DFT results

A neutral Bi vacancy (next to 4 Se and 2 Te) in a sheet of BiSbSeTe2 (20-atom cell) was studied in HSE06 hybrid DFT, where its calculated width of the largest electronic gap close to EF equals 1.019 eV and its calculated E_gap (HOMO-LUMO) equals 0.000 eV. GeSi (space group P63/mmc, #194) was studied in HSE06@PBE, where its calculated width of the largest electronic gap close to EF equals 0.972 eV and its calculated E_gap (HOMO-LUMO) equals 0.972 eV. Experimentally, Si0.5Ge0.5 (alloy, amorphous) has an optical gap of 1.45 eV (film, hydrogenated a-Si,Ge:H, about 50 at.% Ge, glow discharge, Tauc plot). Within r2SCAN meta-GGA, the As_Ge defect (site 7 of 8) in Ge2Si (space group Pm, #6) (1 in every 16 substituted) is found to have a calculated width of the largest electronic gap close to EF of 0.500 eV and a calculated E_gap (HOMO-LUMO) of 0.000 eV. Within DFT-LDA, the neutral V_S defect in O6STe (space group R-3, #148) (32-atom supercell) is found to have a calculated width of the largest electronic gap close to EF of 0.665 eV and a calculated E_gap (HOMO-LUMO) of 0.000 eV. The neutral V_Si defect (site 3 of 3) in C6Si5Sn (space group R3, #146) (24-atom supercell) was studied in rSCAN (remark: doubtful: the moment doesn't fit the electron count, so bands are partly filled on this k-mesh), where its calculated width of the largest electronic gap close to EF equals 0.853 eV and its calculated E_gap (HOMO-LUMO) equals 0.000 eV. The Zn_Al defect (site 2 of 2) in AlGa2N3 (space group P3m1, #156) (16.7% Zn doping) was studied in revPBE+D3, where its calculated width of the largest electronic gap close to EF equals 2.426 eV and its calculated E_gap (HOMO-LUMO) equals 0.000 eV. As measured, AlGa2N3 (alloy, P63mc) has a band gap of 4.09 eV (film, photoluminescence peak). Within DFT-LDA, cristobalite-type BO4P is found to have a calculated width of the largest electronic gap close to EF of 7.374 eV and a calculated E_gap (HOMO-LUMO) of 7.374 eV. Within GGA-PBEsol, the N_S defect in CoSSb (space group P213, #198) (1 in every 8 substituted) is found to have a calculated width of the largest electronic gap close to EF of 0.367 eV and a calculated E_gap (HOMO-LUMO) of 0.000 eV. Experimentally, undoped CoSSb (Pbca) has a band gap of 0.62 eV (single crystal, 10 K, absorption edge in optical conductivity). Within HSE06@PBE, the C_N defect (site 2 of 2) in β-N4Si3 (1 in every 16 substituted) is found to have a calculated width of the largest electronic gap close to EF of 3.214 eV, a calculated E_gap (HOMO-LUMO) of 1.895 eV, a total spin magnetic moment of the cell of 1 μB and a max. atomic spin moment ms of 0.225 μB. When undoped N4Si3 (amorphous) is measured, the band gap is 5.0 eV (approximate value). The neutral V_Si defect (site 4 of 10) in GeSi5 (space group P3m1, #156) (48-atom supercell) was studied in PBE0@PBE, where its calculated width of the largest electronic gap close to EF equals 1.607 eV and its calculated E_gap (HOMO-LUMO) equals 1.607 eV. Cd substituting for Al (next to 1 Al and 3 S) in a sheet of Al2SeS (7.14% Cd) was studied in DFT-LDA, where its calculated width of the largest electronic gap close to EF equals 1.518 eV and its calculated E_gap (HOMO-LUMO) equals 0.130 eV. Si6C5Ge (space group R3) was studied in rSCAN, where its calculated width of the largest electronic gap close to EF equals 1.816 eV and its calculated E_gap (HOMO-LUMO) equals 1.816 eV. The P_Se defect (site 1 of 2) in PtS2Se2Sn (space group P3m1, #156) (1 in every 8 substituted) was studied in rev-vdW-DF2 (remark: doubtful: the moment doesn't fit the electron count, so bands are partly filled on this k-mesh), where its calculated width of the largest electronic gap close to EF equals 0.359 eV and its calculated E_gap (HOMO-LUMO) equals 0.000 eV. Within HSE06@PBE, LaO3Y (space group P3m1, #156) is found to have a calculated width of the largest electronic gap close to EF of 5.800 eV and a calculated E_gap (HOMO-LUMO) of 5.800 eV. The neutral Al_Si defect (site 1 of 2) in kyanite (Al2O5Si) (32-atom supercell) was studied in DFT-LDA (remark: doubtful: the moment doesn't fit the electron count, so bands are partly filled on this k-mesh), where its calculated width of the largest electronic gap close to EF equals 5.641 eV and its calculated E_gap (HOMO-LUMO) equals 0.000 eV. In the lab, undoped Al2O5Si (kyanite, P-1) shows a band gap of 9.4 eV (300 K, normal-incidence specular reflectance). A neutral Ta vacancy (site 2 of 2) in LuScTa2O8 (space group C2) (24-atom cell) was studied in HSEsol, where its calculated width of the largest electronic gap close to EF equals 2.855 eV, its calculated E_gap (HOMO-LUMO) equals 0.281 eV, its total spin magnetic moment of the cell equals 5 μB and its max. atomic spin moment ms equals 1.148 μB.